1. hexagonal InVTiC in P63mc, no. 186, (11-20) surface, 7.6 Å film: N12 DOS near EF (about ±0.2 eV) 0.690 states/eV per atom
2. Pt10NiPd in Cm: LDA (remark: doubtful: it includes the strain energy of another functional's geometry) heat of formation 0.1 eV per atom
3. tetragonal hafnium germanate in P4/nbm, no. 125, (100) surface, 5.1 Å film: r²SCAN electron affinity (EA) 3.6 eV
4. tetragonal In6Pd in P4/mmm, no. 123, neutral In vacancy (site 2 of 3), 28-atom cell: r2SCAN+SOC DOS near EF (about ±0.4 eV) 0.451 states/eV per atom
5. rock-salt GaTe in Fm-3m, Ge substituting for Ga, 1 in 27: r²SCAN (remark: doubtful) DOS near EF (about ±0.4 eV) 0.457 states/eV per atom
6. ScAlO3 perovskite in Pnma: DD-RSH-CAM computed largest Eg near the Fermi energy 8.509 eV, computed energy gap between occupied and unoccupied states 8.509 eV
7. orthorhombic Ga8PAs7 in Pmm2, no. 25, neutral Ga vacancy (site 5 of 5), 32-atom cell, from the pure elements: r2SCAN+D4 (remark: doubtful: it includes the strain energy of another functional's geometry) formation energy 4.2 eV
8. rhombohedral BiRb2CsF6 in R3, no. 146, Zr incorporated on the Bi sublattice, 1 in 4: HSE (remark: doubtful: a missing or small moment may come from starting with too little spin, or none) computed largest Eg near the Fermi energy 5.851 eV, computed energy gap between occupied and unoccupied states 0.000 eV
9. KNa2Ag3P2 in R-3m: r²SCAN computed largest Eg near the Fermi energy 0.879 eV, computed energy gap between occupied and unoccupied states 0.879 eV
10. tetragonal Ni2NdP2 in I4/mmm, no. 139: GGA-PBEsol a 3.860 Å, c 9.475 Å [measured: a = 3.942, c = 9.461 Å]
11. In2Al3Sb5 in I-4m2, neutral Al-on-Sb antisite (site 1 of 3), 30-atom cell, from the pure elements: vdW-DF-C09 (remark: doubtful: it includes the strain energy of another functional's geometry) formation energy 2.4 eV
12. monoclinic Cu5Ag2Pt in Cm, no. 8: HSE computed Eg 0.0 eV